Calculated properties

When LaCeCu2Sn2 (P-6m2) is calculated with PBEsol, the theoretical band gap is 0.0 eV.
When Zn₂CdTe₃ (Cmc2₁) is calculated with r2SCAN, the density is 5.645 g/cm³, the mean distance to the nearest neighbour is 2.679 Å, the lattice constant a is 13.26 Å, the lattice constant b is 7.659 Å, the lattice constant c is 7.254 Å and the mean distance from the Te site to its 4 nearest neighbours is 2.715 Å.
We ran optPBE-vdW on ordered GaP₀.₅As₀.₃₇₅Sb₀.₁₂₅ (P3m1) (under uniaxial strain of -1% in the [11-20] direction) and found that its volume is 23 Å³ per atom.
We ran r2SCAN+D3(BJ) on BiTaTe₄ (C2/m) and found that its theoretical band gap is 0.0 eV.
We ran rev-vdW-DF2 on H₅PCl₂ (Imm2) and found that its volume is 18 Å³ per atom.
We ran mTASK on OsInO4 (P21/c) and found that its density of states within about 0.4 eV of the Fermi level is 0.124 states/eV per atom, its spin polarisation near the Fermi level is 49.61 % and its largest spin moment on one atom is 2.304 μB.
When RhNiCu₃Al₅ (P4mm) is calculated with HSE06, the density of states within about 0.2 eV of the Fermi level is 0.238 states/eV per atom.
When Ti4RhCo3 (P4/mmm) is calculated with MACE-MPA-0 (machine-learned potential), the shear modulus (Hill average) is 31.77 GPa, the Young's modulus (Hill average) is 89.55 GPa, the elastic constant C11 is 195.4 GPa, the elastic constant C12 is 142.1 GPa, the elastic constant C13 is 157.2 GPa and the elastic constant C33 is 177.9 GPa.
When a 2D slab of cadmium bromide (uniaxially strained in-plane by +2%, normal to a shortest lattice vector) is calculated with PBEsol, the lowest optical phonon at the zone centre (negative if imaginary) is 74.26 cm⁻¹.
We ran r2SCAN+D3(BJ) on C₁₈H₁₂N₄ (P-1) (remark: doubtful: the cell isn't fully relaxed) and found that its hole mass (harmonic mean over directions) is 0.777 m_e.
We ran rVV10 on carbon ditelluride (P4₂/mnm) and found that its theoretical smallest direct gap is 1.201 eV.
When LaCuAl (P-6m2) is calculated with RPA@r2SCAN, the formation energy is -0.3 eV per atom.
We ran PBEsol+DMFT on chromium disulfide (C2/m) (lattice fixed to that of TiS₂) and found that its largest lasting moment of a d shell in the paramagnet is 2.414 μB and its largest instantaneous moment of a d shell is 2.861 μB.
We ran r2SCAN on PtLi₇ (Fm-3m) and found that its volume is 15 Å³ per atom.
We ran MACE-MPA-0 (machine-learned potential) on LiNbS₃ (R-3) and found that its formation energy is -1.0 eV per atom.
We ran PBEsol on SrAgGa₃ (I4mm) (remark: without LO-TO splitting) and found that its highest zone-center phonon frequency is 199 cm⁻¹.
We ran HSE06@PBE on Cd₅HgS₅Se (Cm) and found that its theoretical band gap is 1.5 eV.
In the lab, PtTe (R-3m) shows a band gap of 0 eV (a metal, no gap). We ran vdW-DF3-opt1 on PtTe (P6₃/mmc) and found that its theoretical band gap is 0.0 eV.
Experiment gives unstrained V2O3 (R-3c) an ordered moment of 1.2 μB (for V). When corundum-type V2O3 (R-3c) (+3% uniaxial strain along [11-20], other dimensions held) is calculated with HSE06, the largest spin moment on one atom is 1.902 μB.
We ran r2SCAN+D3(BJ) on C₃H₆Te (P2₁/c) and found that its theoretical band gap is 1.0 eV.
When SrMg₂Au₂Al₂ (R-3m) is calculated with PET-MAD-S 1.6 (machine-learned potential), the shear modulus (Hill average) is 32.09 GPa, the Young's modulus (Hill average) is 81.63 GPa, the elastic constant C11 is 132.8 GPa, the elastic constant C12 is 52.27 GPa, the elastic constant C13 is 31.84 GPa and the elastic constant C33 is 71.86 GPa.
We ran BEEF-vdW on ordered ZrTa₀.₅Nb₀.₅Ge (Immm) ((001)-plane biaxial strain: +2.4%) (remark: doubtful: the average over energy may be far from the value at the Fermi level itself, and can even change the other way) and found that its density of states within about 0.2 eV of the Fermi level is 0.525 states/eV per atom.
When BaCuPS₄ (I-4) ((001)-plane biaxial strain: +4.5%) is calculated with r2SCAN, the volume is 26 Å³ per atom.
We ran sX-LDA on TiTa₃ (Fm-3m) and found that its volume is 17 Å³ per atom.
We ran LDA on SrCuSeF (P4/nmm) and found that its formation energy is -2.2 eV per atom.
We ran r2SCAN on AsSnPS6 (R3) and found that its formation energy is -0.1 eV per atom.
We ran PBEsol on Mg₆S₂Se₃Te (Pm) (remark: doubtful) and found that its hole mass (harmonic mean over directions) is 0.625 m_e.
When MnNi₆Cd (P4/mmm) is calculated with PBEsol, the net magnetic moment is 0.7 μB per atom.
In experiments on unstrained CdS (zincblende, F-43m), the band gap is 2.31 eV (direct). When zinc-blende cadmium sulphide (F-43m) (under uniaxial strain of +1% in the [110] direction) is calculated with PBE0, the theoretical smallest direct gap is 2.597 eV.
When K₃AsP₂ (C2/c) (under uniaxial strain of -0.8% in the [100] direction) is calculated with optPBE-vdW (remark: doubtful), the hole mass (harmonic mean over directions) is 2.441 m_e.
When stannite-type Cu₂HgSnTe₄ (+2.4% strain along [001], no Poisson relaxation) is calculated with HSE06, the theoretical band gap is 0.3 eV.
We ran r2SCAN on RhNiPt₂Al₄ (Imm2) (under uniaxial strain of -0.8% in the [010] direction) and found that its lattice constant b is 5.916 Å, its density is 10.16 g/cm³, its mean distance to the nearest neighbour is 2.567 Å, its shortest distance from Al to its first shell of neighbours is 2.533 Å, its longest distance from Al to its first shell of neighbours is 3.149 Å and its mean transverse strain is 0.375 %.